Computed values

* PdCs2H6 (space group #225): hybrid DFT (HSE06) ΔH_f -0.27 eV/atom
* In3NaAs2Se2 (space group #115): PET-MAD-S 1.6 (machine-learned potential) ΔH_f -0.68 eV/atom
* VNbSe4 (space group #6), on the lattice of NbMoSe4: r2SCAN+D3(BJ) total magnetic moment per atom 0.33 μB/atom
* Pd3Zn (space group #194): PET-OMat-S (machine-learned potential) volume per atom 15.0 A^3/atom
* HfGaS2 (space group R-3m): optB88-vdW density of states within about 0.2 eV of the Fermi energy 0.475 states/eV per atom, average electron speed at the Fermi level 5.283 10⁵ m/s, single-crystal elastic constant C11 96.78 GPa, single-crystal elastic constant C12 27.17 GPa, single-crystal elastic constant C13 7.28 GPa, single-crystal elastic constant C33 78.84 GPa
* Au2Pb3 (space group P63/mmc), +1% biaxial strain in the (0001) plane, other dimensions held: LAK density of states within about 0.2 eV of the Fermi energy 0.484 states/eV per atom
* PtSSe (space group #160), R3m order with 12% unlike pairs: r2SCAN+D3(BJ) energy relative to the R-3m ordering with 25% unlike pairs 2.276 meV/atom
* alpha-SnS (space group Pnma), -1.6% biaxial strain in the (001) plane: DFT (r2SCAN) a 11.20 Å, unit-cell edge length b 3.895 Å, unit-cell parameter c 4.654 Å, volumetric mass density 4.930 g/cm³, mean NN distance 2.626 Å, shortest Sn nearest-neighbour distance 2.626 Å; vs lab value: SnS (Pnma): a = 11.32, b = 4.05, c = 4.242 Å (diffraction, on the paper's own axes); unstrained SnS (herzenbergite, Pnma): density = 5.197 g/cm³ (calculated from cell, X-ray)
* YTiPt6 (space group P4/mmm): MACE-MPA-0 (machine-learned potential) (remark: without LO-TO splitting) highest-frequency Γ mode without LO–TO splitting 239 cm⁻¹
* Sr2Si3 (space group #63), +2.4% biaxial strain in the (001) plane, other dimensions held: PET-OMat-S (machine-learned potential) strain energy per atom 8.322 meV/atom, average in-plane stress (tensile positive) 2.115 GPa
* In8Co (space group #189): DFT (LDA) density of states within about 0.2 eV of the Fermi energy 0.441 states/eV per atom
* Al4TiIr3 (space group #10), on the lattice of Ir3CuAl4: DFT (r2SCAN) reflectivity R(λ = 589 nm) 50.91 %, index of refraction at 589 nm 3.349, imaginary part of the refractive index at 589 nm 2.894, index of refraction at 193 nm 1.986, imaginary part of the refractive index at 193 nm 2.088